Calculated properties

At the PBEsol level, trigonal Zn2Co2Ge (P-3m1, trigonal) shows a volume of 13.1 Å^3/atom.
According to PBEsol, Zr4SbC2As (P-6m2) has a volume of 16.7 Å^3/atom.
At the HSE06 level, rhombohedral ordered Ga0.5Al0.5O (R-3m, rhombohedral) (-1.2% [1-100] uniaxial strain) shows a lowest zone-center optical phonon frequency (negative if imaginary) of 119.7 cm^-1.
At the LDA level, CuZrP2 (P4/nmm) shows an E_form of -0.88 eV/atom.
At the PET-MAD-S 1.6 (machine-learned potential) level, cubic sodium hexafluoroplatinate (Fm-3m, cubic) shows a longitudinal wave velocity of the polycrystalline aggregate of 2.796 km s⁻¹, a transverse elastic wave velocity in the polycrystal of 1.027 km s⁻¹ and a Debye temperature ΘD from the average sound velocity of 146.3 K.
At the r2SCAN level, thortveitite-type indium disilicate (-2.4% [010] uniaxial strain) (remark: without LO-TO splitting) shows a highest phonon wavenumber at q = 0 (without LO–TO splitting) of 1146 cm^-1. Experimentally, unstrained In2Si2O7 (C2/m) has a highest zone-centre phonon of 1175 cm⁻¹ (infrared spectroscopy).
At the PBEsol level, TiO2 (Pna21) (-1% uniaxial strain along [010]) shows a calculated minimum vertical band gap of 3.319 eV. In experiments on unstrained TiO2 (anatase, I41/amd), the smallest direct gap is 3.5 eV.
At the PBEsol level, rhombohedral AgMgSr2 (R3m, rhombohedral) shows an electrical resistivity at 300 K of 20.2 uOhm cm.